Experimentally, Au (Fm-3m) has a work function of 5.1 eV (photoelectric). A (331)-oriented surface of face-centered cubic gold was studied in r2SCAN meta-GGA, where its E_vac − EF equals 4.98 eV.
Within r²SCAN+rVV10, Cu2Mo2Te5 (space group P1) is found to have a ΔHf of -0.21 eV per atom.
orthorhombic Os2TcSb6 (space group Pnnm) (double counting: fixed, kelvin: 600) was studied in PBEsol+DMFT at 600 K with a fixed double counting, where its magnetic-ion contribution to the states at the poorer edge of the DMFT gap (0 if there is no gap or a wide band sets it) equals 0.00 %.
orthorhombic neodymium cobaltite (space group Pnma) was studied in r²SCAN+U, where its ΔHf equals -2.50 eV per atom.
Within r²SCAN+rVV10, hexagonal Zn2HgO3 (space group P-62m) is found to have a calculated density of 7.38 g/cc, an energy above the convex hull of competing phases of 262 meV/atom, a cohesive energy per atom of 3.11 eV per atom and a N(EF) of 0.01 per eV per atom.
Pb2TiTcO6 (space group C2/m) was studied in r2SCAN meta-GGA, where its atomic volume equals 12.4 A^3/atom.
Within r2SCAN meta-GGA, monoclinic BiSnHg2Cs3 (space group P21/m) is found to have a calculated density of 5.74 g/cc, an energy above the convex hull of competing phases of 66 meV/atom and a cohesive energy per atom of 1.57 eV per atom.
triclinic K3NaAg4N4O12F4 (space group P1) was studied in r2SCAN meta-GGA, where its modulus of rigidity (G) equals 9 GPa and its Young's modulus E equals 24 GPa.
orthorhombic TaGe9 (space group Cmcm) was studied in r2SCAN meta-GGA, where its atomic volume equals 21.9 A^3/atom.
monoclinic Ag2CsF5 (space group C2/c) was studied in r2SCAN meta-GGA, where its ΔHf equals -1.77 eV per atom.
Within r²SCAN+U, orthorhombic V2TiO6 (space group Fdd2) is found to have a bulk modulus B0 of 174 GPa.
Experiment gives AlO(OH) (Pmn21) a volume of 7.05 Å³/atom (diffraction). δ-aluminum oxyhydroxide (space group Pmn21) was studied in r²SCAN+rVV10, where its atomic volume equals 7.0 A^3/atom.
tetragonal Co2YCaN2 (space group P-4m2) was studied in r2SCAN meta-GGA, where its magnetization M equals 0.50 μB per atom.
Experimentally, Ca2SnS4 (orthorhombic) has a band gap of 2.32 eV. Ca2SnS4 (space group P-1) was studied in r²SCAN+rVV10, where its calculated band gap equals 1.04 eV.
Within r2SCAN meta-GGA, FrK2As (space group Fm-3m) is found to have a modulus of rigidity (G) of 8 GPa and a Young's modulus E of 21 GPa.
monoclinic Cu3OCl2 (space group C2/c) was studied in r²SCAN+U (remark: the magnetic order is undecided), where its magnetization M equals 0.00 μB per atom.
MgAgIn3Bi4 (space group P-43m) was studied in r²SCAN+rVV10, where its modulus of rigidity (G) equals 12 GPa and its Young's modulus E equals 33 GPa.
Within r2SCAN meta-GGA, the (001) surface of CaMnZnP2 (space group P21/m) is found to have a specific surface energy of 0.87 J m⁻².
Within r2SCAN meta-GGA, a (112)-oriented surface of tetragonal Rh5Co2Fe13 (space group I4/mmm) is found to have a specific surface energy of 2.65 J m⁻².
Within r²SCAN+rVV10, orthorhombic Bi3LaO6 (space group Cmcm) is found to have a magnetization M of 0.00 μB per atom.
In the lab, WO3 (P21/c) shows a formation enthalpy of -200 kcal/mol. Within r2SCAN meta-GGA, tetragonal WO3 (tungsten trioxide) (space group P4mm) is found to have a ΔHf of -2.29 eV per atom.
Within PBEsol+DMFT at 600 K with a fixed double counting, paramagnetic, Ni2Pd3 (space group C2/m) is found to have a DMFT bandgap Eg in the PM phase of 0.0 eV, a DMFT quasiparticle mass enhancement m*/mb of 2.09, a γ_DMFT per f.u. of 67.7 mJ/(mol K²), a largest equal-time local moment ⟨m_z²⟩^(1/2) from dynamical mean-field theory (DMFT) of 1.07 μB and a largest long-lived local moment along one axis in paramagnetic DMFT of 0.64 μB.
Within r2SCAN meta-GGA, trigonal Tl5Au2Tc (space group P3) is found to have an atomic volume of 26.2 A^3/atom.
monoclinic VMoO5 (vanadyl molybdate) (space group Cc) was studied in r²SCAN+U, where its bulk modulus B0 equals 38 GPa.
Within r2SCAN meta-GGA, hexagonal Mo2MgCuN2 (space group P63/mmc) is found to have a calculated density of 7.54 g/cc, a cohesive energy per atom of 4.88 eV per atom and a N(EF) of 0.532 per eV per atom.
triclinic Sr4ON2 (space group P-1) was studied in r2SCAN meta-GGA, where its atomic volume equals 21.5 A^3/atom.
orthorhombic TaGa2O5 (space group Pna21) was studied in r2SCAN meta-GGA, where its magnetization M equals 0.00 μB per atom.
monoclinic Re4La2SrO12 (space group Pm) was studied in HSE06 hybrid DFT, where its magnetization M equals 0.00 μB per atom.
trigonal Al2Co2S5 (space group P-3m1) was studied in r²SCAN+rVV10, where its maximum atomic magnetic moment μ_max equals 2.39 μB and its saturation magnetisation μ_0M_s equals 0.00 T.
rhombohedral Pt3RhCo4 (space group R-3m) was studied in r2SCAN meta-GGA, where its magnetization M equals 1.18 μB per atom.
Within r²SCAN+U, orthorhombic FeAgRbF6 (space group Imm2) is found to have a modulus of rigidity (G) of 28 GPa and a Young's modulus E of 74 GPa.
triclinic ScAg2Cl7 (space group P-1) was studied in r²SCAN+rVV10, where its calculated density equals 3.45 g/cc, its energy above the convex hull of competing phases equals 13 meV/atom and its cohesive energy per atom equals 3.31 eV per atom.